Calculated properties

r2SCAN+rVV10 gives Hf21Te6Se8 (Imm2, #44) (non-spin-polarized) an energy of formation of -0.92 eV per atom.
r²SCAN predicts that the (110) surface of BaLaMgSbO6 (Pc, #7) (remark: may be polar) has a surface energy of 1.33 J/m².
r²SCAN predicts that Zr4C3O (Pm-3m, #221) has a volume of 12.8 Å³ per atom.
r2SCAN+U, at 300 K with vibrations predicts that CuAl3O6 (C2, #5) has a volume at 300 K with vibrations by r2SCAN+U of 8.85 Å³ per atom.
r²SCAN gives Mg4Ti6O4N5 (Cmmm, #65) a bulk modulus of 216 GPa.
r2SCAN+rVV10 predicts that TlGd4Al3Ta2O16 (Pc, #7) has a density of 8.17 g/cm³, an energy above competing phases of 29 meV/atom and a cohesive energy of 6.97 eV/atom.
an optimally tuned hybrid (PBE-based) predicts that LiSr2CuAs2 (Pmmn, #59) has a tuned share of exact exchange at short range of 29.1 % and a spread of the Wannier function that it's tuned on of 3.57 Å².
r²SCAN predicts that BaLaBiZnO6 (Pc, #7) has a binding energy of a hydrogen-like donor of 16.0 meV, an orbital radius of a hydrogen-like donor of 19.1 Å and a static permittivity that screens a point charge of 23.3.
r²SCAN gives Ba7B30 (P4/mmm, #123) a shear modulus of 66 GPa and a Young's modulus of 151 GPa.
r²SCAN predicts that Nb9Mo2C9 (P-1) has an energy of formation of -0.58 eV per atom.
r²SCAN predicts that Hf8C5 (R-3m, #166) has a bulk modulus of 178 GPa.
the study of adsorption in BEEF-vdW (on RPBE's structures) predicts that the (0001) surface of BiPtTe (P3m1, #156) has a spread of the adsorption energy of H over BEEF-vdW's ensemble of 0.13 eV, a spread of the adsorption energy of CO over BEEF-vdW's ensemble of 0.08 eV and a spread of the adsorption energy of H less that of CO over BEEF-vdW's ensemble of 0.14 eV.
r²SCAN predicts that magnesium chromate (Pnma, #62) has a net moment of 0.00 μB per atom.
HSE06 predicts that AgPO3 (C2/c) has a calculated band gap of 3.96 eV.
r²SCAN gives Y10Ir3Pd27 (I4/m, #87) a volume of 17.1 Å³ per atom.
r²SCAN gives the (102) surface of KPtGa6 (P4/nmm, #129) a surface energy of 0.76 J/m².
r²SCAN gives Cu7S4 (P63/mmc, #194) (non-spin-polarized) a volume of 17.0 Å³ per atom. In the lab, Cu7S4 (Pnma) shows a volume of 15.48 Å³/atom (diffraction).
r2SCAN+U predicts that KCu3O4 (P4/mmm, #123) has a largest atomic moment of 0.62 μB, a magnetisation of 0.00 T and a lead of parallel spins over the best other order of -191 meV per magnetic atom.
r²SCAN gives scandium borate (Pnma, #62) a bulk modulus of 167 GPa. When ScBO3 (R-3c) is measured, the bulk modulus is 166 GPa (synchrotron powder XRD in a diamond anvil cell at room temperature).
r²SCAN gives the (111) surface of Hf15OsO32 (P1, #1) a surface energy of 1.47 J/m².
r2SCAN+rVV10 predicts that the (001) surface of Li7TaO6 (P-1, #2) has a semilocal ionisation energy of 4.05 eV and a semilocal electron affinity of -1.00 eV.
r2SCAN+rVV10 gives cadmium indium selenide (P4122, #91) a shear modulus of 18 GPa and a Young's modulus of 50 GPa.
HSE06 gives bismuth(III) phosphate (P21/m, #11) a calculated band gap of 5.23 eV. Measurements on it find an optical gap of 4.2 eV (from a Tauc plot for an indirect gap, at an unstated temperature, by diffuse reflectance, on a powder).
r²SCAN gives Sc2Cu2Ag (I4/mmm, #139) a shear modulus of 37 GPa and a Young's modulus of 98 GPa.